Computed values

zinc-blende ZnS (space group F-43m) was studied in PBE, where its Voigt–Reuss–Hill shear modulus equals 32.70 GPa, its Hill Young's modulus E_H equals 84.84 GPa, its second-order elastic constant C11 equals 96.82 GPa, its second-order elastic constant C12 equals 56.17 GPa and its second-order elastic constant C44 equals 44.98 GPa. Measurements on it find a shear modulus of 31.2 GPa (β), a Young's modulus of 74.5 GPa (Cleartran grade), a C11 of 98.1 GPa (zinc blende), a C12 of 62.7 GPa (zinc blende) and a C44 of 46.2 GPa (cubic ZnS structure). Within PET-MAD-S 1.6 (machine-learned potential), marcasite-type RuSb2 (space group Pnnm) is found to have a Voigt–Reuss–Hill shear modulus of 83.53 GPa, a Hill Young's modulus E_H of 202.5 GPa, a Poisson's ratio (Hill) of 0.212, a v_L (polycrystal) of 5.083 km/s, a polycrystalline transverse sound velocity of 3.073 km/s and a Debye temperature from elastic wave velocities of 363.3 K. Experiment gives RuSb2 (Pnnm) a Debye temperature of 359 K (single crystal, calorimetric, specific heat). Within PET-OMat-S (machine-learned potential), CoPtNi2 (space group C2/m) is found to have a Voigt–Reuss–Hill shear modulus of 94.64 GPa, a Hill Young's modulus E_H of 241.4 GPa, a Poisson's ratio (Hill) of 0.276, a v_L (polycrystal) of 4.912 km/s, a polycrystalline transverse sound velocity of 2.734 km/s and a Debye temperature from elastic wave velocities of 394.0 K. Mn2RuPtAs2 (space group Pmn2_1) was studied in MACE-MPA-0 (machine-learned potential), where its Voigt–Reuss–Hill shear modulus equals 33.35 GPa and its Hill Young's modulus E_H equals 92.11 GPa. Within MACE-MPA-0 (machine-learned potential), HfWZr2S8 (space group C2/m) is found to have a Voigt–Reuss–Hill shear modulus of 24.40 GPa, a Hill Young's modulus E_H of 61.10 GPa, a Poisson's ratio (Hill) of 0.252, a v_L (polycrystal) of 3.819 km/s, a polycrystalline transverse sound velocity of 2.199 km/s and a Debye temperature from elastic wave velocities of 259.6 K. MgCoO2 (space group Pmn2_1) was studied in rigid-ion Morse (force field) (remark: not the ground state), where its Voigt–Reuss–Hill shear modulus equals 18.58 GPa, its Hill Young's modulus E_H equals 52.64 GPa and its largest normal-mode wavenumber at the simulation cell's Brillouin-zone center equals 670.8 1/cm. Ba2AlTaO6 (barium aluminum tantalate) (space group P4/mmm) was studied in LDA, where its Voigt–Reuss–Hill shear modulus equals 122.0 GPa, its Hill Young's modulus E_H equals 300.0 GPa, its second-order elastic constant C11 equals 366.6 GPa, its second-order elastic constant C12 equals 112.5 GPa and its second-order elastic constant C13 equals 114.6 GPa. Within PET-OMAD-S (machine-learned potential), Hf3CN (space group R3m) is found to have a Voigt–Reuss–Hill shear modulus of 102.9 GPa, a Hill Young's modulus E_H of 258.5 GPa, a second-order elastic constant C11 of 346.9 GPa, a second-order elastic constant C12 of 82.70 GPa, a second-order elastic constant C13 of 100.2 GPa and a second-order elastic constant C33 of 329.4 GPa. galena (lead(II) sulfide) (space group Fm-3m) was studied in vdW-DF-cx, where its Voigt–Reuss–Hill shear modulus equals 31.87 GPa, its Hill Young's modulus E_H equals 80.76 GPa, its second-order elastic constant C11 equals 148.9 GPa, its second-order elastic constant C12 equals 12.23 GPa and its second-order elastic constant C44 equals 18.05 GPa. When it is measured, the shear modulus is 32.6 GPa (galena), the Young's modulus is 70.2 GPa (300 K, ultrasonic pulse-echo), the C11 is 126.1 GPa (rock salt, 300 K), the C12 is 29.8 GPa (cubic) and the C44 is 23 GPa (300 K). Within PET-MAD-S 1.6 (machine-learned potential), NbP (niobium phosphide) (space group P6_3/mmc) (started as NiAs type) is found to have a Voigt–Reuss–Hill shear modulus of 112.4 GPa, a Hill Young's modulus E_H of 276.6 GPa, a structural energy difference relative to the I41md form of 61.70 meV per atom, a Poisson's ratio (Hill) of 0.230, a v_L (polycrystal) of 7.049 km/s and a polycrystalline transverse sound velocity of 4.174 km/s. Within MACE-MPA-0 (machine-learned potential), Co3ZnN (space group Pm-3m) is found to have a Voigt–Reuss–Hill shear modulus of 88.79 GPa, a Hill Young's modulus E_H of 234.7 GPa, a second-order elastic constant C11 of 351.2 GPa, a second-order elastic constant C12 of 153.3 GPa, a second-order elastic constant C44 of 82.62 GPa and a Poisson's ratio (Hill) of 0.322. MgCdSn2O6 (space group R3) was studied in PET-MAD-S 1.6 (machine-learned potential), where its Voigt–Reuss–Hill shear modulus equals 66.58 GPa, its Hill Young's modulus E_H equals 174.3 GPa, its second-order elastic constant C11 equals 294.8 GPa, its second-order elastic constant C12 equals 139.2 GPa, its second-order elastic constant C13 equals 87.62 GPa and its second-order elastic constant C33 equals 197.1 GPa.